DFT results

V3AsN [Cmcm]
functional: r2SCAN+rVV10
largest site-resolved magnetic moment: 0.86 μB
spontaneous magnetization: 0.00 T
magnitude of the spin polarisation P at the Fermi energy: 0.0 %
lowest energy among non-FM spin configurations, referenced to FM: -6 meV per magnetic atom

MgCoGa [P4/nmm]
functional: r2SCAN
remark: the magnetic order is undecided
largest site-resolved magnetic moment: 0.63 μB
spontaneous magnetization: 0.00 T
magnitude of the spin polarisation P at the Fermi energy: 0.0 %
lowest energy among non-FM spin configurations, referenced to FM: -1.7 meV per magnetic atom

LiGdReH6 [R3m]
functional: r2SCAN
remark: the magnetic order is undecided
largest site-resolved magnetic moment: 6.95 μB
spontaneous magnetization: 1.07 T
lowest energy among non-FM spin configurations, referenced to FM: 1 meV per magnetic atom

rhombohedral perovskite LaCrO3
functional: r2SCAN+U
largest site-resolved magnetic moment: 2.36 μB
spontaneous magnetization: 0.00 T
lowest energy among non-FM spin configurations, referenced to FM: -68 meV per magnetic atom
experimental value: LaCrO3 (perovskite, Pnma): ordered moment = 2.8 μB (for Cr)

AgPtO3 [Cmmm]
functional: HSE06
largest site-resolved magnetic moment: 0.41 μB
spontaneous magnetization: 0.00 T

Ti3Mo2 [I4/mmm]
functional: r2SCAN
largest site-resolved magnetic moment: 0.20 μB
spontaneous magnetization: 0.08 T
magnitude of the spin polarisation P at the Fermi energy: 2 %
lowest energy among non-FM spin configurations, referenced to FM: 2 meV per magnetic atom

TaCr3H8 [Pm-3m]
functional: r2SCAN
largest site-resolved magnetic moment: 2.63 μB
spontaneous magnetization: 1.25 T
magnitude of the spin polarisation P at the Fermi energy: 81 %
lowest energy among non-FM spin configurations, referenced to FM: 13 meV per magnetic atom

YTh2O [P-3m1]
functional: r2SCAN
largest site-resolved magnetic moment: 0.04 μB
spontaneous magnetization: 0.02 T
magnitude of the spin polarisation P at the Fermi energy: 4 %
lowest energy among non-FM spin configurations, referenced to FM: 42 meV per magnetic atom

Y2CF [P-3m1]
functional: r2SCAN
largest site-resolved magnetic moment: 0.05 μB
spontaneous magnetization: 0.00 T
magnitude of the spin polarisation P at the Fermi energy: 0.0 %
lowest energy among non-FM spin configurations, referenced to FM: -40 meV per magnetic atom

PbTiS2 [R-3m]
functional: r2SCAN
remark: the magnetic order is undecided
largest site-resolved magnetic moment: 0.38 μB
spontaneous magnetization: 0.07 T
magnitude of the spin polarisation P at the Fermi energy: 29 %
lowest energy among non-FM spin configurations, referenced to FM: 1 meV per magnetic atom

CoAs2O6 [P-31m]
functional: r2SCAN
largest site-resolved magnetic moment: 2.63 μB
spontaneous magnetization: 0.00 T
lowest energy among non-FM spin configurations, referenced to FM: -12 meV per magnetic atom
experimental value: ordered moment = 2.66 μB (for Co, low-temperature neutron powder diffraction)

LiNi2CrO4 [Cmmm]
functional: r2SCAN+U
largest site-resolved magnetic moment: 2.44 μB
spontaneous magnetization: 0.00 T
lowest energy among non-FM spin configurations, referenced to FM: -87 meV per magnetic atom

Mn2Fe2N [P4/mmm]
functional: r2SCAN
largest site-resolved magnetic moment: 3.68 μB
spontaneous magnetization: 1.00 T
magnitude of the spin polarisation P at the Fermi energy: 48 %
lowest energy among non-FM spin configurations, referenced to FM: -65 meV per magnetic atom

Ti6OsGe [Pm-3]
functional: r2SCAN
largest site-resolved magnetic moment: 0.46 μB
spontaneous magnetization: 0.35 T
magnitude of the spin polarisation P at the Fermi energy: 13 %
lowest energy among non-FM spin configurations, referenced to FM: 10 meV per magnetic atom

CaCoH3 [Pm-3m]
functional: r2SCAN
largest site-resolved magnetic moment: 1.41 μB
spontaneous magnetization: 0.00 T
lowest energy among non-FM spin configurations, referenced to FM: -329 meV per magnetic atom

HfFeC2 [Amm2]
functional: r2SCAN
largest site-resolved magnetic moment: 0.97 μB
spontaneous magnetization: 0.00 T
magnitude of the spin polarisation P at the Fermi energy: 0.0 %
lowest energy among non-FM spin configurations, referenced to FM: -34 meV per magnetic atom